formula, space group, functional, V/N [Å^3/atom], lab value
orthorhombic LaAg5In, "Pnma, #62", r2SCAN, 20.9, -
trigonal CsAlW2O8, "P-3m1, #164", r2SCAN, 18.3, -
monoclinic La12AuNb3O28, "Pm, #6", HSE06, 15.0, -
tetragonal Cu9Au2Ge, "P4/mmm, #123", r2SCAN, 12.8, -
rhombohedral Y5Hf3N8, "R-3m, #166", r2SCAN, 13.3, -
monoclinic Bi4B6O15, "C2/c, #15", r2SCAN, 10.3, -
ZnCrO4, I-4, r2SCAN+rVV10, 16.1, -
orthorhombic Y4C5, "Pbam, #55", r2SCAN+rVV10, 16.0, -
NaNb3O8, P21/m, r2SCANh, 15.1, NaNb3O8 (Pmmn): volume = 14.05 Å³/atom (diffraction)
Na5TlCo2Hf2V6O24, C2, r2SCAN, 13.2, -
kesterite-type Cu2ZnGeSe4, -, r2SCAN+rVV10, 21.5, Cu2ZnGeSe4 (I-42m): volume = 21.73 Å³/atom (diffraction)
orthorhombic ZnAl3SnAs5, "C222, #21", r2SCAN, 23.9, -